Calculations on Zn4AsNI2 (I-4) with r2SCAN yield a ΔE_f of -0.36 eV per atom. Calculations on Al2Cs3P3 (P21/m) with r2SCAN+rVV10 yield a ΔE_f of -0.76 eV per atom. With r2SCAN, we obtain for Au2RhY8 (C2/m) a ΔE_f of -0.52 eV per atom. With r2SCAN+U, we obtain for K3PuP2O8 (P21/m) a ΔE_f of -2.84 eV per atom. With r2SCAN+rVV10, we obtain for TcAuBr6 (C2/m) a ΔE_f of -0.37 eV per atom. Calculations on GeIrTe (P21) with r2SCAN yield a ΔE_f of -0.35 eV per atom. Calculations on Pt8IrFe2 (C2/m) with r2SCAN yield a ΔE_f of -0.15 eV per atom. Calculations on TaFeTe2 (Cm) with r2SCAN+rVV10 yield a ΔE_f of -0.22 eV per atom. With r2SCAN+rVV10, we obtain for CuYKBr6 (C2) a ΔE_f of -1.50 eV per atom. Calculations on Mo3W2Si3 (Ibam) with r2SCAN yield a ΔE_f of -0.30 eV per atom. With r2SCAN, we obtain for ZnY (Pnma) a ΔE_f of -0.36 eV per atom. In the lab, ZnY (Pm-3m) shows a formation enthalpy of -89.79 kJ/mol (powder, 298 K, zinc vapour pressure by dew point). Calculations on MgCaSr (P4/nmm) with r2SCAN yield a ΔE_f of 0.01 eV per atom. Calculations on Fe2TiB4 (Immm) with r2SCAN yield a ΔE_f of -0.57 eV per atom. Calculations on HfInAgTe3 (P21/m) with r2SCAN+rVV10 yield a ΔE_f of -0.56 eV per atom. Calculations on LiSrBrCl2 (P21/m) with r2SCAN+rVV10 yield a ΔE_f of -2.40 eV per atom. With r2SCAN, we obtain for W4GaS8 (F-43m) a ΔE_f of -0.78 eV per atom. Calculations on CrMnO3 (P-1) with r2SCAN+U yield a ΔE_f of -2.17 eV per atom. Calculations on Bi6NbO12 (R-3) with r2SCAN yield a ΔE_f of -1.54 eV per atom. With r2SCAN, we obtain for LaPt3Ge2 (C2/m) a ΔE_f of -0.92 eV per atom. With r2SCAN, we obtain for Al2Ag5Sr (Immm) a ΔE_f of -0.12 eV per atom. Calculations on Ca5P9 (Fdd2) with r2SCAN yield a ΔE_f of -0.92 eV per atom. Calculations on V6BaCs4O18 (R3c) with r2SCAN yield a ΔE_f of -2.65 eV per atom. With r2SCAN, we obtain for MgSr3Ba (C2/m) a ΔE_f of 0.00 eV per atom. With r2SCAN+rVV10, we obtain for Cs3Sc3NpS8 (R-3m) a ΔE_f of -1.99 eV per atom.